Simulation summary

Crystal; Space group; System; Method; Cell volume per atom [Å3/atom]; experimental value
Co1 Cu1 Hf2; #123; -; PBEsol; 15.6; -
ordered InAg2Cl2.5Br0.5; #156; -; SevenNet-0 (machine-learned potential); 32.2; -
wurtzite zinc monoxide; #186; -0.5% uniaxial strain along [11-20]; Tersoff (force field); 11.8; unstrained ZnO (P63mc): volume 11.80 Å³/atom (diffraction)
zinc germanium dinitride; #187; -; PBEsol+D3(BJ); 12.3; ZnGeN2 (Pna21): volume 11.40 Å³/atom (diffraction)
Sn5Se2Te3; R-3m; -1.2% uniaxial strain along [0001]; PBEsol; 28.9; -
ordered CdS0.5Se0.5; #59; at 1.5 GPa; optB88-vdW; 22.0; -
B2 ErZn; -; -1% uniaxial strain along [110]; PET-OMat-S (machine-learned potential); 22.0; -
NaCl-type stannous sulfide; -; -; r2SCAN; 24.5; volume 24.39 Å³/atom (diffraction)
In1 Na3 O2; #47; -; MACE-MPA-0 (machine-learned potential); 17.8; -
O4 Pd1 Tl1 Y1; #107; -; PBE; 13.5; -
ordered Zr0.75Hf0.25O2; #38; -; SevenNet-0 (machine-learned potential); 11.6; -
rocksalt sodium iodide; -; -; r2SCAN; 33.5; volume 33.90 Å³/atom (diffraction)
C3 Nb2 Zr1; #164; -; PET-MAD-S 1.6 (machine-learned potential); 11.8; -
alpha-trizinc diphosphide; #137; -0.8% biaxial strain in the (001) plane; PET-OMAD-S (machine-learned potential); 17.8; unstrained Zn3P2 (P42/nmc): volume 18.59 Å³/atom (diffraction)
Rh2NiCu; Cm; -; PET-OMat-S (machine-learned potential); 12.8; -
WMo3S8; Pmm2; -1% biaxial strain in the (010) plane; MACE-MPA-0+D3(BJ) (machine-learned potential); 17.6; -
Pb1 Sn1 Te2; #123; +0.8% uniaxial strain along [001]; r2SCAN; 33.9; -
ordered Sn0.125Ge0.875; #156; -; PET-OMat-S (machine-learned potential); 25.5; -
Nb1 S8 W3; #25; +1.2% biaxial strain in the (010) plane; PBE+D3(BJ); 18.0; -
dicopper sulfide; #96; -; r2SCAN; 14.6; volume 15.02 Å³/atom (diffraction)
CsNaSe; P4/nmm; -; r2SCAN; 33.8; volume 33.56 Å³/atom (diffraction)
CaCu5-type SrCu5; -; -3% biaxial strain in the (0001) plane; r2SCAN; 15.2; unstrained SrCu5 (P6/mmm): volume 16.21 Å³/atom (diffraction)
Au2 In1; #194; -; PET-OMat-S (machine-learned potential); 19.8; -
NbC; P63mc; -; r2SCAN; 14.0; NbC (Fm-3m): volume 11.16 Å³/atom (diffraction)
Ag2 Au1 Sb1; #187; -; r2SCAN; 20.0; -
AlBNP; P-6m2; -0.8% biaxial strain in the (0001) plane; PBE+D3(BJ); 13.8; -
Co9 Ta2 Ti1; #123; at 5 GPa; PET-OMat-S (machine-learned potential); 11.6; -
CdHg2Se2Te; Imm2; -; PBEsol; 24.3; -
Ir1 Pd1 Pt2 Si4; #6; -; PBE; 15.0; -
O7 Sr3 Ti1 Zr1; #107; -; PBE; 14.5; -
HfAuGa; P-6m2; -; PBE; 18.3; -
C4 Co2 Nd2 Os3; #55; -; PBE; 15.1; -